DFT results

* CaTe [P63/mmc]: HSE06 theoretical E_gap 2.48 eV [lab value: CaTe (Fm-3m): optical gap 4.1 eV]
* SrSn2N2 [R-3m], on the lattice of CaSn2N2: HSE06+D3(BJ) theoretical E_gap 1.41 eV
* AuH4WNS4 [I-4]: HSE06+D3(BJ) theoretical E_gap 2.23 eV
* AcZn2PN4 [I-42m], +0.75% biaxial strain in the (100) plane: r²SCAN theoretical E_gap 1.79 eV
* NbW [Cmm2]: HLE17 theoretical E_gap 0.00 eV
* NbRhCo2Ni2 [Imm2]: HSE06 theoretical E_gap 0.00 eV
* Rb2SiH6 [Fm-3m], on the lattice of Cs2SiH6: HSE06 theoretical E_gap 2.88 eV
* half-Heusler ErPdBi: HSE06 theoretical E_gap 0.00 eV
* Mg3PtGa3Ge2 [P-62m]: HISS theoretical E_gap 0.00 eV
* CuGaTe2 [R-3m]: HSE06 theoretical E_gap 0.00 eV [lab value: CuGaTe2 (chalcopyrite, I-42d): band gap 1.23 eV]
* Na2Bi2O2SSe [P4mm]: DD-RSH-CAM theoretical E_gap 1.92 eV
* ordered TiSi0.75Ge0.25 [C2/m]: HSE06 theoretical E_gap 0.00 eV
* ordered Sn0.5Ge0.5Se2 [P-42c]: HISS theoretical E_gap 1.90 eV
* InGa5Sb6 [Pmm2]: B3PW91 theoretical E_gap 0.76 eV
* ordered Mg0.25Hg0.75S [P3m1], +6.75% shear strain between [1-100] and [0001]: LDA (remark: doubtful: the gap is so narrow that the bands may be crossed or inverted) theoretical E_gap 0.04 eV
* Hf2CSb [R-3m]: HSE06 theoretical E_gap 0.00 eV